Computed values

Q: What does DFT-PBEsol give for ilmenite-type LiAsO3 (biaxially strained by +0.8% in the (0001) plane)?
A: The strain normal to the (0001) plane is -0.217 %.

Task: estimate the PET-OMAD-S (machine-learned potential) result for yttrium oxide (Y2O3) (space group R-3c, rhombohedral) (biaxially strained by +0.75% in the (0001) plane).
Answer: energy relative to the unstrained cell 1.877 meV/atom and mean in-plane stress, positive in tension 2.656 GPa

Task: estimate the PET-OMAD-S (machine-learned potential) result for Zr2CN (space group P4/mmm).
Answer: energy relative to the R-3m order 4.211 meV/atom

Measurements on unstrained ZrGeTe (P4/nmm) find a volume of 21.42 Å³/atom (diffraction).
Task: estimate the PBE+D3(BJ) result for ZrGeTe (space group P4/nmm, tetragonal) ([001] axis strained uniaxially by -1.2%).
Answer: volume 20.8 Å³/atom

Q: What does DFT-r2SCAN give for an isolated sheet of cobalt palladium bromide (CoPd5Br2)?
A: The work function is 5.26 eV.

Task: estimate the B3LYP result for GeSi2N4 (space group Pm) (at 10 GPa).
Answer: computed smallest direct gap 6.001 eV

Q: What does DFT-PBE give for the Cu-Al-Ga compound Cu6AlGa (space group Pmm2, orthorhombic) (pressure: 15 GPa)?
A: The volume is 11.5 Å³/atom.

Q: What does PET-MAD-S 1.6 (machine-learned potential) give for W2CSi (space group P-6m2, hexagonal)?
A: The elastic constant C44 is 194.5 GPa, the Poisson's ratio (Hill average) is 0.275, the longitudinal speed of sound in a polycrystal is 5.915 km/s, the transverse speed of sound in a polycrystal is 3.294 km/s and the elastic Debye temperature is 470.5 K.